We ran HSE12 on GeSiC (Imm2) (-1.5% uniaxial strain along [100]) and found that its V/N is 13.9 Å³/atom.

We ran PET-OMat-S (machine-learned potential) on Cd₄BeSeTe₄ (R3m, no. 160) and found that its V/N is 32.2 Å³/atom.

We ran MS1 on half-Heusler YPdSb ((001) in-plane biaxial strain of -3.6%) and found that its V/N is 22.5 Å³/atom.

When diamond (C) ((110) in-plane biaxial strain of +2.4%) is calculated with CAM-B3LYP, the V/N is 5.9 Å³/atom. Experiment gives unstrained C (Fd-3m) a volume of 5.67 Å³/atom (303 K, diffraction).

We ran HISS on Ga3AlPAs3 (Amm2) and found that its V/N is 21.9 Å³/atom.

We ran MACE-MPA-0 (machine-learned potential) on SrMg₂La (P4/mmm, no. 123) and found that its V/N is 33.6 Å³/atom.

When AlB2-type CrB₂ is calculated with PBEsol, the V/N is 7.4 Å³/atom. Experiment gives it a volume of 7.82 Å³/atom (diffraction).

When BeMn3O6 (R3) is calculated with HSE06, the V/N is 9.8 Å³/atom.

When Na₃PSe₃S (R3m, no. 160) is calculated with r2SCAN, the V/N is 23.7 Å³/atom.

When KAuF₄ (I4/mcm, no. 140) is calculated with HSE06, the V/N is 17.9 Å³/atom. In experiments on KAuF4 (I4/mcm), the volume is 17.01 Å³/atom (diffraction).

When YVB₄ (P6/mmm, no. 191) is calculated with SCAN, the V/N is 9.6 Å³/atom.

We ran PBEsol+D3(BJ) on AgHSe (Aem2) and found that its V/N is 17.8 Å³/atom.

We ran HSE06 on ordered Rb₀.₅Na₀.₅HI₂ (I222, no. 23) and found that its V/N is 37.6 Å³/atom.

We ran HSE06 on IrRhCuGa (F-43m) and found that its V/N is 13.2 Å³/atom.

When Sn₂GeSe₃ (P3m1, no. 156) ((112̄0) in-plane biaxial strain of -0.8%) is calculated with r2SCAN, the V/N is 26.2 Å³/atom.

We ran AM05 on LiTcF6 (Fm-3m) and found that its V/N is 15.2 Å³/atom.

When NiPbF6 (R-3) is calculated with HSE06, the V/N is 14.4 Å³/atom. As measured, it has a volume of 13.71 Å³/atom (diffraction).

We ran TM on Ga5PAs4 (I-4m2) (-1.6% biaxial strain in the (001) plane) (remark: doubtful: the cell may not be fully relaxed) and found that its V/N is 21.6 Å³/atom.

When BaSbBi (Cmmm, no. 65) (at 4.5 GPa) is calculated with MACE-MPA-0 (machine-learned potential), the V/N is 33.2 Å³/atom.

When ThOsH₆ (R3̄m, no. 166) is calculated with HSE06, the V/N is 8.5 Å³/atom.

We ran r2SCAN on Ta₃Ti₃Ge₂Si (P6̄2m, no. 189) and found that its V/N is 16.0 Å³/atom.

When ordered In₀.₂₅Ga₀.₇₅As₀.₅Sb₀.₅ (R3m, no. 160) is calculated with PBEsol, the V/N is 27.0 Å³/atom.

We ran HSE06+D3 on HfSe₂ (R3̄m, no. 166) and found that its V/N is 26.2 Å³/atom.

We ran HSE06 on Zr4CN3 (R-3m) and found that its V/N is 12.1 Å³/atom.